Computed values

Q: What does HSE give for Ba₂As (I4/mmm, No. 139)?
A: The mean atomic volume is 38 Å³ per atom.
In experiments on it, the volume is 38.07 Å³/atom (diffraction).

Q: What does GGA-PBEsol give for Sn₃MgSr (I-4m2, No. 119) (remark: without LO-TO splitting)?
A: The highest-frequency Γ mode without LO–TO splitting is 188 1/cm.

Task: estimate the mTASK result for MoZrN₂ (Amm2, No. 38).
Answer: near-Fermi-level density of states (DOS, window half-width ≈ 0.2 eV) 0.223 states/eV per atom

Q: What does r2SCAN+SOC give for TaPt5 (Cmmm)?
A: The mean atomic volume is 16 Å³ per atom.

Q: What does GGA-PBEsol give for SbP₃ (R32, No. 155) (on the lattice of AsP3)?
A: The calculated bandgap is 0.0 eV.

Q: What does GGA-PBEsol give for ScSi (Pnma, No. 62)?
A: The formation energy is -0.9 eV/atom.

Task: estimate the HSE06+D3 result for Ca2AsPS6 (R3) (+0.5% biaxial strain in the (0001) plane).
Answer: mean atomic volume 25 Å³ per atom

Q: What does HSE give for ZnSe (R3m, No. 160) (remark: without LO-TO splitting)?
A: The highest-frequency Γ mode without LO–TO splitting is 236 1/cm.
Measurements on ZnSe (zincblende, F-43m) find a highest zone-centre phonon of 207 cm⁻¹ (Raman scattering).

Task: estimate the GGA-PBEsol result for CsMgAgS2 (Cmme).
Answer: lowest optical-branch frequency at the BZ center (negative for an imaginary mode) 29.41 1/cm, average ε∞ 4.703 and mean long-wavelength refractive index 2.169

Q: What does vdW-DF3-opt2 give for Ti₅S₂Se₆Te₂ (P3m1, No. 156) (+2% biaxial strain in the (0001) plane, other dimensions held)?
A: The near-Fermi-level density of states (DOS, window half-width ≈ 0.4 eV) is 0.473 states/eV per atom, the energy relative to the unstrained structure is 7.049 meV atom⁻¹ and the average in-plane normal stress (+ tensile, − compressive) is 2.518 GPa.

Q: What does HSE give for Y3Zn2Al (C2/m)?
A: The mean atomic volume is 23 Å³ per atom.

Q: What does GGA-PBEsol give for InCu₂BSe₄ (I-4, No. 82)?
A: The compression modulus is 78 GPa.